First-principles data

DFT-PBEsol predicts that scandium thallium sulfide (ScTlS2) (P63/mmc) (+2% biaxial strain parallel to (10-10), zero out-of-plane strain) (remark: without LO-TO splitting) has a highest optical phonon frequency at Γ of 351 cm⁻¹.
DFT-PBE predicts that lead niobium ruthenium oxide (Pb2NbRuO6) (P4/mmm) (remark: without LO-TO splitting) has a highest optical phonon frequency at Γ of 692 cm⁻¹.
SevenNet-0 (machine-learned potential) predicts that LiSbF4 (R-3m) (remark: without LO-TO splitting) has a highest optical phonon frequency at Γ of 417 cm⁻¹.
DFT-r2SCAN gives hcp Pd (remark: without LO-TO splitting) a highest optical phonon frequency at Γ of 214 cm⁻¹.
DFT-PBEsol gives alpha-BiB3O6 (C2) (remark: without LO-TO splitting) a highest optical phonon frequency at Γ of 1457 cm⁻¹. Experiment gives it a highest zone-centre phonon of 1484 cm⁻¹ (single crystal, 300 K, polarized infrared reflectivity).
PET-OMat-S (machine-learned potential) gives ruthenium cobalt platinum silicide (RuCoPtSi6) (Imm2) (remark: doubtful: it relaxed to a cell whose proportions differ from the given one's by over 8%; without LO-TO splitting) a highest optical phonon frequency at Γ of 430 cm⁻¹.
DFT-PBEsol predicts that BiScO3 (P4mm) (at 8 GPa) (remark: without LO-TO splitting) has a highest optical phonon frequency at Γ of 678 cm⁻¹.
DFT-r2SCAN predicts that corderoite (Hg3S2Cl2) (I213) (under 2 GPa pressure) (remark: without LO-TO splitting) has a highest optical phonon frequency at Γ of 314 cm⁻¹.
DFT-PBE gives gallium antimonide (GaSb) (remark: without LO-TO splitting) a highest optical phonon frequency at Γ of 211 cm⁻¹. When it is measured, the highest zone-centre phonon is 226 cm⁻¹ (by Raman scattering, on a bulk sample).
DFT-PBEsol predicts that Al2CO (P-6m2) (under 6 GPa pressure) (remark: without LO-TO splitting) has a highest optical phonon frequency at Γ of 782 cm⁻¹.
PET-OMAD-S (machine-learned potential) predicts that HfTa2Si3C6 (P3m1) (remark: without LO-TO splitting) has a highest optical phonon frequency at Γ of 827 cm⁻¹.
rev-vdW-DF2 gives Zn2STe (P-4m2) (biaxial ε_∥ = -1.5%, (110) plane) (remark: without LO-TO splitting) a highest optical phonon frequency at Γ of 259 cm⁻¹.
DFT-PBE gives the Ni-Cu-Al compound NiCuAl2 (P4/mmm) (biaxial ε_∥ = -1%, (001) plane) (remark: without LO-TO splitting) a highest optical phonon frequency at Γ of 336 cm⁻¹.
DFT-PBE predicts that MoP (P-6m2) (+1.12% shear strain between [1-100] and [11-20]) (remark: without LO-TO splitting) has a highest optical phonon frequency at Γ of 399 cm⁻¹. As measured, unstrained MoP (P-6m2) has a highest zone-centre phonon of 409 cm⁻¹ (single crystal, Raman at room temperature).
GFN1-xTB (tight binding) predicts that Ge3Si7 (Cm) (remark: without LO-TO splitting) has a highest optical phonon frequency at Γ of 443 cm⁻¹. Experimentally, Ge3Si7 (alloy, Fd-3m) has a highest zone-centre phonon of 499 cm⁻¹ (film, Raman).
DFT-PBEsol gives In2AlAs2Sb (Imm2) (remark: without LO-TO splitting) a highest optical phonon frequency at Γ of 327 cm⁻¹.